Simulation summary

1. UReO6 in R-3, no. 148: r2SCAN+rVV10 (remark: the magnetic order is undecided) maximum on-site magnetic moment 0.41 Bohr magnetons, magnetic polarization J 0.10 T, spin polarization ratio at the Fermi energy (absolute value) 100 %, ferromagnetic stabilization energy relative to the lowest competing magnetic order 5 meV per magnetic atom
2. FeGa2S5 in P2/c, no. 13: r2SCAN+rVV10 (remark: the magnetic order is undecided) maximum on-site magnetic moment 2.29 Bohr magnetons, magnetic polarization J 0.00 T
3. W3Ni in P4/mmm, no. 123: r2SCAN (remark: the magnetic order is undecided) maximum on-site magnetic moment 0.15 Bohr magnetons, magnetic polarization J 0.00 T, spin polarization ratio at the Fermi energy (absolute value) 1 %, ferromagnetic stabilization energy relative to the lowest competing magnetic order 1 meV per magnetic atom
4. Ca2MgMn2P2O2 in I4/mmm, no. 139: r2SCAN maximum on-site magnetic moment 3.95 Bohr magnetons, magnetic polarization J 0.74 T
5. Ho2Mn2Fe2Si2BC in C2/m, no. 12: r2SCAN (remark: 4f moments left out) maximum on-site magnetic moment 2.28 Bohr magnetons, magnetic polarization J 0.00 T, spin polarization ratio at the Fermi energy (absolute value) 0.00 %, ferromagnetic stabilization energy relative to the lowest competing magnetic order -35 meV per magnetic atom
6. NiFe5In6O18 in P-62m: r2SCAN+U+rVV10 (remark: the magnetic order is undecided) maximum on-site magnetic moment 3.88 Bohr magnetons, magnetic polarization J 0.20 T, ferromagnetic stabilization energy relative to the lowest competing magnetic order -171 meV per magnetic atom
7. KCoPO4·H2O in Pc, no. 7: r2SCAN+U maximum on-site magnetic moment 2.61 Bohr magnetons, magnetic polarization J 0.00 T, ferromagnetic stabilization energy relative to the lowest competing magnetic order -3 meV per magnetic atom
8. Ca2NiAg in C2/m, no. 12: r2SCAN (remark: the magnetic order is undecided) maximum on-site magnetic moment 0.13 Bohr magnetons, magnetic polarization J 0.01 T, spin polarization ratio at the Fermi energy (absolute value) 1 %, ferromagnetic stabilization energy relative to the lowest competing magnetic order -1 meV per magnetic atom
9. Ti2Sb in I4/mmm, no. 139: r2SCAN maximum on-site magnetic moment 0.62 Bohr magnetons, magnetic polarization J 0.00 T, spin polarization ratio at the Fermi energy (absolute value) 0.00 %, ferromagnetic stabilization energy relative to the lowest competing magnetic order -15 meV per magnetic atom
10. ZnRh2O5 in Pmn21: r2SCAN maximum on-site magnetic moment 0.41 Bohr magnetons, magnetic polarization J 0.00 T, spin polarization ratio at the Fermi energy (absolute value) 0.00 %, ferromagnetic stabilization energy relative to the lowest competing magnetic order -4 meV per magnetic atom
11. double perovskite La2MnTiO6: r2SCAN+U maximum on-site magnetic moment 4.18 Bohr magnetons, magnetic polarization J 0.00 T, ferromagnetic stabilization energy relative to the lowest competing magnetic order -3 meV per magnetic atom
12. Co3Ni3Cu in R-3m, no. 166: r2SCAN (remark: the magnetic order is undecided) maximum on-site magnetic moment 1.99 Bohr magnetons, magnetic polarization J 0.00 T, spin polarization ratio at the Fermi energy (absolute value) 0.00 %, ferromagnetic stabilization energy relative to the lowest competing magnetic order 0.0 meV per magnetic atom
13. CuSc2O3(TeO3) in P2_1/c, no. 14: r2SCAN maximum on-site magnetic moment 0.65 Bohr magnetons, magnetic polarization J 0.00 T, ferromagnetic stabilization energy relative to the lowest competing magnetic order -5 meV per magnetic atom
14. YV5Co3 in R-3m: r2SCAN (remark: the magnetic order is undecided) maximum on-site magnetic moment 1.87 Bohr magnetons, magnetic polarization J 0.34 T, spin polarization ratio at the Fermi energy (absolute value) 2 %, ferromagnetic stabilization energy relative to the lowest competing magnetic order 1 meV per magnetic atom
15. LaPd2O4 in I4_1/a, no. 88: r2SCAN (remark: the magnetic order is undecided) maximum on-site magnetic moment 0.13 Bohr magnetons, magnetic polarization J 0.06 T, spin polarization ratio at the Fermi energy (absolute value) 28 %, ferromagnetic stabilization energy relative to the lowest competing magnetic order 4 meV per magnetic atom
16. Mn3Co2Ge5 in C2/m, no. 12: r2SCAN maximum on-site magnetic moment 3.25 Bohr magnetons, magnetic polarization J 0.00 T, spin polarization ratio at the Fermi energy (absolute value) 0.00 %, ferromagnetic stabilization energy relative to the lowest competing magnetic order -17 meV per magnetic atom
17. Li8NbSe6 in R-3, no. 148: r2SCAN maximum on-site magnetic moment 0.72 Bohr magnetons, magnetic polarization J 0.04 T, ferromagnetic stabilization energy relative to the lowest competing magnetic order 1 meV per magnetic atom
18. BiFeInTe4 in Pc, no. 7: r2SCAN+rVV10 maximum on-site magnetic moment 3.27 Bohr magnetons, ferromagnetic stabilization energy relative to the lowest competing magnetic order -163 meV per magnetic atom
19. Cd7CoCr22S40 in C2, no. 5: r2SCAN maximum on-site magnetic moment 3.21 Bohr magnetons, magnetic polarization J 0.57 T, ferromagnetic stabilization energy relative to the lowest competing magnetic order -8 meV per magnetic atom
20. Cu2SiO4 in I-42d, no. 122: r2SCAN+U maximum on-site magnetic moment 0.72 Bohr magnetons, magnetic polarization J 0.00 T, ferromagnetic stabilization energy relative to the lowest competing magnetic order -36 meV per magnetic atom
21. Mg2WSe4 in C2/m, no. 12: r2SCAN+rVV10 maximum on-site magnetic moment 1.21 Bohr magnetons, magnetic polarization J 0.00 T, ferromagnetic stabilization energy relative to the lowest competing magnetic order -37 meV per magnetic atom
22. ZrFeSn2 in Pbam, no. 55: r2SCAN maximum on-site magnetic moment 2.77 Bohr magnetons, magnetic polarization J 0.00 T, spin polarization ratio at the Fermi energy (absolute value) 0.00 %, ferromagnetic stabilization energy relative to the lowest competing magnetic order -24 meV per magnetic atom
23. Co2FeAl in Fm-3m, no. 225: r2SCAN maximum on-site magnetic moment 2.93 Bohr magnetons, magnetic polarization J 1.29 T, spin polarization ratio at the Fermi energy (absolute value) 66 %; vs observed: saturation magnetisation 1.23 T (bulk); CoFe0.5Al0.5 (Pm-3m): ordered moment 2.68 μB (film, 10 nm, for Fe, 300 K, XMCD sum rules)
24. Cu6ZnO8 in Fm-3m, no. 225: r2SCAN (remark: the magnetic order is undecided) maximum on-site magnetic moment 0.46 Bohr magnetons, magnetic polarization J 0.12 T, spin polarization ratio at the Fermi energy (absolute value) 51 %, ferromagnetic stabilization energy relative to the lowest competing magnetic order -10 meV per magnetic atom